hexagonal MgB<sub>2</sub> | DFT (PBEsol) | resistivity–mean free path product in the basal plane: 8.292 10⁻¹⁶ Ω m² | c-axis resistivity–mean free path product: 10.59 10⁻¹⁶ Ω m²
antifluorite Li2S (Fm-3m), -1% uniaxial strain along [111] | DFT (PBEsol) | lowest optical-branch frequency at the BZ center (negative for an imaginary mode): 337.7 1/cm | κ<sub>l</sub>,avg (300 K): 13.71 W m⁻¹ K⁻¹ | lattice contribution to the thermal conductivity normal to the c axis at 300 K: 13.55 W m⁻¹ K⁻¹ | c-axis component of the lattice thermal conductivity tensor at 300 K: 14.05 W m⁻¹ K⁻¹ | direction-averaged lattice contribution to the thermal conductivity at 300 K with every element isotopically pure: 14.31 W m⁻¹ K⁻¹
zinc-blende ZnS (F-43m) | PBE+D4+U | electron effective mass m*: 0.20 m_e; vs observed: electron mass = 0.3 m_e (zincblende, 298 K)
cubic BaF2 (Fm-3m) | GLLB-SC | electron effective mass m*: 0.52 m_e
B2 ScCd (Pm-3m, cubic) | PET-OMAD-S (machine-learned potential) | longitudinal sound velocity v<sub>l</sub> (polycrystalline): 4.209 km s⁻¹ | polycrystalline transverse sound velocity: 2.196 km s⁻¹ | Debye characteristic temperature from elastic data: 264.6 K
TaNbN<sub>2</sub> (P-6m2, hexagonal), 2/2 SL | DFT (PBEsol) | density of electronic states g(E) within roughly 0.4 eV on either side of the Fermi level: 0.099 states/eV per atom
anatase-type SnO<sub>2</sub> (I4<sub>1</sub>/amd, tetragonal) | DFT (PBEsol) | G<sub>Hill</sub>: 50.01 GPa | polycrystalline Young's modulus (Hill): 135.2 GPa | stiffness matrix element C11: 291.8 GPa | stiffness matrix element C12: 71.62 GPa | stiffness matrix element C13: 113.2 GPa; vs observed: SnO2 (P42/mnm): Young's modulus = 263 GPa (298 K); SnO2 (rutile, P42/mnm): shear modulus = 101.8 GPa
beta-Sn | PET-OMAD-S (machine-learned potential) | atomic volume: 26.8 A^3/atom; vs observed: volume = 27.06 Å³/atom (298 K, diffraction)